First-principles data

crystal  space group  functional  unit-cell parameter a [Å]  expt.
alpha-indium(I) chloride  P2_13  r2SCAN+rVV10  12.148  a = 12.368 Å (diffraction)